Computed values

crystal  symmetry  case  theory  remark  result  observed
monoclinic AgCNS  -  under 4 GPa pressure  DFT-r2SCAN  without LO-TO splitting  highest optical phonon frequency at Γ 2200 cm⁻¹  AgCNS (C2/c) at ambient pressure: highest zone-centre phonon 2150 cm⁻¹ (powder, Raman)
Li2PbGeS4  I-42m  +2.4% uniaxial strain along [001]  DFT-r2SCAN  -  mean ε_trans -0.705 %  -
MgZnSe₂  R3m  -  DFT-PBEsol  -  θD from elastic constants 251.1 K  -
coesite (silicon(IV) oxide)  -  (100) in-plane biaxial strain of +2.4%, no out-of-plane cell relaxation  DFT-PBEsol  -  calculated energy gap 5.30 eV  unstrained SiO2 (phase not stated): band gap 8.95 eV
sodium nitrite (NaNO₂)  Imm2  -  DFT-r2SCAN  -  mean atomic volume 12.8 Å3/atom  volume 13.00 Å³/atom (30 K, diffraction)
SrLiBi  I4₁md  -  r2SCAN+D3(BJ)  -  me* 0.80 m0  -
MgVI₄  R-3m  -  rVV10  -  mean atomic volume 33.5 Å3/atom  -
Mo₂SnS₂Se₄  P3m1  -  DFT-HSE06  doubtful: it includes the strain energy of another functional's geometry  enthalpy of formation -0.48 eV/atom  -
ZrW₂S₅Se  Cm  -  r2SCAN+rVV10  -  lowest ω_opt(Γ) (< 0 if imaginary) 58.17 cm⁻¹  -
Li2AlCoO4  P2/m  -  PET-OMat-S (machine-learned potential)  -  lowest ω_opt(Γ) (< 0 if imaginary) 206.1 cm⁻¹  -
LiC₂HO₂  P-1  +3% strain along [100], no Poisson relaxation  DFT-r2SCAN  -  calculated smallest valence-to-conduction band gap at the same k-point 3.744 eV  -
RhNiMg₂  P4/mmm  -  MACE-MPA-0 (machine-learned potential)  -  enthalpy of formation -0.33 eV/atom  -
TaNbV₂N₄  Pmm2  -  r2SCAN+SOC  -  mean atomic volume 9.7 Å3/atom  -
W₂CrFe  Fm-3m  lattice fixed to that of Ta₂CrFe  DFT-PBEsol  without LO-TO splitting  highest optical phonon frequency at Γ 252 cm⁻¹  -
Pd₃SeS₅  R3  -  rVV10  -  lowest ω_opt(Γ) (< 0 if imaginary) 123.2 cm⁻¹  -
In2GaAl2Sb5  I-4m2  -  SevenNet-l3i5 (machine-learned potential)  -  bulk modulus B 37 GPa  -
AgHg₂GaO₄  I-42m  -  vdW-DF-cx  doubtful: it relaxed to a cell whose proportions differ from the given one's by over 8%  mean atomic volume 15.3 Å3/atom  -
tellurium(IV) oxide (TeO₂)  Aea2  -  RPA@r2SCAN  -  enthalpy of formation -0.74 eV/atom  TeO2 (P41212): formation enthalpy -322.6 kJ/mol (298 K)
BeGeN₂  I-42d  (100) plane strained biaxially by +1.6%  TM  -  E(ε) − E(0) 4.697 meV atom⁻¹; half-trace of the in-plane stress tensor (compression negative) 5.318 GPa  -
InAl₂AsSb₂  P3m1  -  DFT-r2SCAN  -  mean atomic volume 29.0 Å3/atom  -
La2YTl3S3TeSe2  P1  -  DFT-PBEsol  -  hole effective mass mh* harmonically averaged over directions 0.367 m0; shear modulus (VRH average) 19.97 GPa; VRH-averaged elastic modulus E 51.23 GPa; Γ-point frequency of the computational cell's topmost phonon branch 230.2 cm⁻¹; mixing energy relative to La₃Tl₃S₃TeSe₂ and Y₃Tl₃S₃TeSe₂ in the Cm structure 3.930 meV atom⁻¹; ν (Hill average) 0.283  -
Pb4O2SBr2  C2/m  -  MS-PBEl  -  enthalpy of formation -0.89 eV/atom  -
BaHfV2O8  P-3m1  -  DFT-HSE06  without LO-TO splitting  highest optical phonon frequency at Γ 1007 cm⁻¹  -
HgZnSeS  Cc  -  r2SCAN+D3(BJ)-ATM  -  calculated energy gap 0.70 eV  -